* Ta2NbVO10 (space group Amm2), Ti substituting for Ta (site 1 of 2), 1 in 4: DD-RSH-CAM calculated widest band gap in the vicinity of the Fermi level 2.450 eV, calculated gap between the highest occupied and lowest unoccupied levels 0.000 eV, net spin magnetic moment per cell 1 μ_B, highest spin moment of any atom 0.401 μ_B
* Cs3ZnH5 (space group I4/mcm, #140): B3LYP calculated widest band gap in the vicinity of the Fermi level 4.205 eV, calculated gap between the highest occupied and lowest unoccupied levels 4.205 eV
* Cd5HgS4Te2 (space group P1), neutral Te vacancy (next to 3 Cd and 1 Hg), 24-atom cell: r2SCAN calculated widest band gap in the vicinity of the Fermi level 1.268 eV, calculated gap between the highest occupied and lowest unoccupied levels 1.268 eV
* Cd2Zn5S7 (space group R3m, #160), neutral Cd monovacancy (site 1 of 2), 42 atoms/cell: r2SCAN (remark: doubtful: the moment doesn't fit the electron count, so bands are partly filled on this k-mesh) calculated widest band gap in the vicinity of the Fermi level 1.801 eV, calculated gap between the highest occupied and lowest unoccupied levels 0.000 eV
* Li2HgBr4 (space group P-42m, #111), Hg-site In, 1 out of 4: HSE06 calculated widest band gap in the vicinity of the Fermi level 2.303 eV, calculated gap between the highest occupied and lowest unoccupied levels 0.602 eV, net spin magnetic moment per cell 0.999 μ_B, highest spin moment of any atom 0.351 μ_B
* Cu2HgSiSe4 (space group Pmn21), As substituting for Si, 1 in 4: HSE06 calculated widest band gap in the vicinity of the Fermi level 0.523 eV, calculated gap between the highest occupied and lowest unoccupied levels 0.000 eV
* cubic SrTiO3, Ti-site Ni, 7.14% Ni doping: r2SCAN calculated widest band gap in the vicinity of the Fermi level 1.473 eV, calculated gap between the highest occupied and lowest unoccupied levels 1.473 eV [measured: undoped SrTiO3 (Pm-3m): band gap 3.22 eV (ellipsometry)]
* Na4NiTeO6 (space group P-1, #2), neutral Na monovacancy (site 5 of 5), 48 atoms/cell: DD-RSH-CAM calculated widest band gap in the vicinity of the Fermi level 3.403 eV, calculated gap between the highest occupied and lowest unoccupied levels 3.403 eV, net spin magnetic moment per cell 7 μ_B, highest spin moment of any atom 1.828 μ_B